V2Re [I4/mmm, No. 139], (211) surface by LDA → electron work function 4.4 eV
Nb2Ga2GeSi [Pm, No. 6] by r²SCAN → bulk elastic modulus 152 GPa
Si9O4N6 [Cm] by r²SCAN → shear modulus 87 GPa, Young's modulus 213 GPa
Ti3N4 (titanium(IV) nitride) [C2/m, No. 12] by r²SCAN → formation energy per atom -1.6 eV atom⁻¹
GdAgMg8Hg22Te32 [Cm] by r2SCAN+rVV10 (remark: the magnetic order is undecided) → magnetization M 0.1 μ_B/atom
TlHf4Te5 [P-6m2, No. 187] by r2SCAN+rVV10 → shear modulus 35 GPa, Young's modulus 91 GPa
Hf3Ge2N2 [P-3m1] by r²SCAN → magnetization M 0.0 μ_B/atom
BiSbTe3 [P2/m], (001) surface by HSE06, as a correction to r2SCAN+rVV10 → IP_HSE06 4.86 eV, electron affinity χ of the lowest-energy surface calculated with HSE06 4.38 eV
Sc5Hf6N12 [C2/m, No. 12] by r²SCAN → atomic volume 12 Å³ per atom
Sr3NTe [Pm-3m, No. 221] by PBEsol → magnetization M 0.0 μ_B/atom
Ba8Sr8Ca7GdMo8O47N [P1, No. 1] by r²SCAN → bulk elastic modulus 122 GPa
Ni9Ir2Zn [P-3m1, No. 164] by r²SCAN → atomic volume 11 Å³ per atom
LiMoO2(AsO4) [Pna21] by r2SCAN+rVV10 → magnetization M 0.0 μ_B/atom
brannerite-type thorium titanate by HSE06 → atomic volume 13 Å³ per atom; vs experiment: volume = 12.86 Å³/atom (diffraction)
Cs2SrCaI6 [P21/c, No. 14] by r²SCAN → magnetization M 0.0 μ_B/atom
Cd4TeS7 [R3, No. 146] by HSE06 → calculated direct band gap 2.17 eV, calculated band gap including spin-orbit coupling 1.83 eV
Cs3Ga7Si6Sb4 [F-43m, No. 216], (110) surface by r2SCAN+rVV10 → γ_surf 0.8 J m⁻²
Ba2AgInTe4 [I-42m, No. 121] by DD-RSH-CAM with spin-orbit coupling → calculated band-gap energy 1.6 eV
PbO2 (lead(IV) oxide) [P2/m, No. 10] by r²SCAN → ⟨γ⟩_Wulff 0.46 J m⁻², surface area fraction of the dominant form on the equilibrium crystal shape 53 %, flatness of the Wulff construction 1.9, crystal elongation from the Wulff construction 1.58, equilibrium morphology sphericity 0.75, nanoparticle formation energy (size 5 nm) -0.827 eV atom⁻¹
ScIn2GaN4 [Pmn21, No. 31] by r²SCAN → volumetric mass density 5.88 g/cm3, E_hull (compound itself excluded from the hull) 100 meV per atom, E_coh 4.51 eV atom⁻¹
Sc5Hf2B13 [Pm, No. 6] by r²SCAN → volumetric mass density 5.68 g/cm3, E_hull (compound itself excluded from the hull) 118 meV per atom, E_coh 6.49 eV atom⁻¹, density of states at the Fermi level 0.34 per eV per atom
SrB5C2N2H3 [Cmc21, No. 36], substitutional beryllium on the boron site (Be_B) by the study of a defect (r2SCAN, against HSE06's band edges) → dopant defect formation energy with E_F at the centre of the gap 0.74 eV
VSiO4 [Cmcm, No. 63] by r2SCAN+U → volumetric mass density 3.71 g/cm3, E_hull (compound itself excluded from the hull) 101 meV per atom
KSrCaNF2 [P21/m, No. 11] by r²SCAN → atomic volume 18 Å³ per atom